| Formula | Symmetry | Case | Theory | Remark | Result | experiment |
|---|---|---|---|---|---|---|
| Y₂La₂ON₃ | Pm, #6 | - | r²SCAN | - | ΘD (elastic) 481.4 K | - |
| Pt | P63/mmc | - | r²SCAN | - | mean atomic volume 15.3 Å3/atom | Pt (Fm-3m): volume = 15.09 Å³/atom (diffraction) |
| beta-beryllium oxide | - | uniaxially strained by +1% along [110] | Tersoff (force field) | - | mean atomic volume 8.0 Å3/atom | unstrained BeO (P42/mnm): volume = 6.97 Å³/atom (diffraction) |
| Y3Ru2Au | P4/mmm | - | PET-OMAD-S (machine-learned potential) | - | GH 37.22 GPa; isotropic Young's modulus in the Voigt–Reuss–Hill (VRH) scheme 99.54 GPa; C11 173.9 GPa; C12 59.33 GPa; C13 79.73 GPa; C33 134.4 GPa | - |
| intermetallic Y₂ZnCo₃ | R-3m, #166 | - | PBEsol | without LO-TO splitting | maximum zone-center phonon frequency (no LO-TO splitting) 271 cm⁻¹ | - |
| Sr₂AlNbO₆ (strontium aluminum niobate) | I4/m, #87 | +2.4% strain along [110], no Poisson relaxation | r²SCAN | doubtful | static k value 31.4 | unstrained SrAl0.5Nb0.5O3 (alloy, cubic perovskite, Fm-3m): static permittivity = 18.7 (90 K, at 10 kHz) |
| Al₂SnSi₃O₁₁ | P1, #1 | - | rVV10 | - | lowest ω_opt(Γ) (< 0 if imaginary) 62.89 cm⁻¹ | - |
| thallium zinc fluoride Tl₂ZnF₄ | I4/mmm, #139 | - | PET-MAD-S 1.6 (machine-learned potential) | - | mean atomic volume 16.7 Å3/atom | - |
| BeHg₃S₂Se₂ | Fmm2, #42 | (001) in-plane biaxial strain of +2% | PBEsol | without LO-TO splitting | maximum zone-center phonon frequency (no LO-TO splitting) 518 cm⁻¹ | - |
| In₂SSe₂ | R-3m, #166 | - | rVV10 | - | E_form -0.51 eV per atom | - |
| intermetallic TiNi₄Cu | F-43m, #216 | - | HSE06 | doubtful | D(E) averaged from about 0.2 eV below to about 0.2 eV above EF 0.400 states/eV per atom | - |
| intermetallic Y₂AuCu | Amm2, #38 | - | PET-MAD-S 1.6 (machine-learned potential) | without LO-TO splitting | maximum zone-center phonon frequency (no LO-TO splitting) 161 cm⁻¹ | - |
| yttrium copper tin sulfide Y₃CuSnS₇ | P6₃, #173 | (0001) in-plane biaxial strain of +2% | PET-MAD-S 1.6+D3(BJ) (machine-learned potential) | - | mean atomic volume 21.2 Å3/atom | - |
| intermetallic Fe₅Ni | P4/mmm, #123 | - | r²SCAN | not the ground state | mean atomic volume 11.7 Å3/atom | - |
| TaSi₂C₃ | P6₃mc, #186 | - | HSE06 | - | E_form -0.03 eV per atom | - |
| Y3Sc2InN6 | P3m1 | - | AM05 | - | hole effective mass mh* harmonically averaged over directions 0.424 m0 | - |
| Zn₃SSe₂ | I-4m2, #119 | - | PBEsol | - | computed bandgap energy 1.44 eV | - |
| titanium niobium molybdenum nitride TiNbMoN₃ | Cm, #8 | - | PBEsol | doubtful | resistivity ρ at 300 K 38.3 micro-ohm cm | - |
| chalcopyrite magnesium germanium arsenide | - | - | LDA | - | E_form -0.24 eV per atom | - |
| magnesium zinc oxide Mg₅ZnO₆ | P4/mmm, #123 | - | PBEsol | - | E_form -2.59 eV per atom | - |
| BeZn3S3Se | R3m | - | AM05 | - | hole effective mass mh* harmonically averaged over directions 0.398 m0 | - |
| CdZn4S2Te3 | R3m | - | SCAN0 | - | computed smallest valence-to-conduction band gap at the same k-point 2.186 eV | - |
| Cd5Se3Te2 | R3m | - | MACE-MPA-0 (machine-learned potential) | - | mean atomic volume 32.8 Å3/atom | - |
| intermetallic LaCaCu₂Ga₂ | P-3m1, #164 | - | optB88-vdW | - | mean atomic volume 21.6 Å3/atom | - |
| TlGeGaF₆ | P3, #143 | - | r²SCAN | - | E_form -2.42 eV per atom | - |
| intermetallic Hf₂RhNi | P4/mmm, #123 | - | MS-PBEl | - | D(E) averaged from about 0.2 eV below to about 0.2 eV above EF 0.938 states/eV per atom | - |
| BaLaNO | R3m, #160 | (10-10) in-plane biaxial strain of +1.5% | r²SCAN | - | computed smallest valence-to-conduction band gap at the same k-point 1.389 eV | - |
| CdHg3O4 | Pm | +2% biaxial strain in the (010) plane | PET-MAD-S 1.6+D3(BJ) (machine-learned potential) | - | mean atomic volume 15.4 Å3/atom | - |
| indium gallium nitride In₃GaN₄ | I-42m, #121 | - | SOGGA11 | - | E_form 0.16 eV per atom | - |
| CuAlTe₂ (copper aluminum ditelluride) | R3m, #160 | - | HSE06 | without LO-TO splitting | maximum zone-center phonon frequency (no LO-TO splitting) 387 cm⁻¹ | - |
| BaSrBi₂O₂S₃ | Cm, #8 | - | LDA | - | E_form -1.80 eV per atom | - |
| intermetallic TaMo | Cmme, #67 | - | r²SCAN | - | density 13.74 g/cc; average nearest-neighbor distance ⟨dNN⟩ 2.712 Å; lattice parameter along the a axis 3.214 Å; b 4.635 Å; unit cell dimension c 8.985 Å; mean bond length between the Mo site and its 14 nearest neighbours 2.950 Å | - |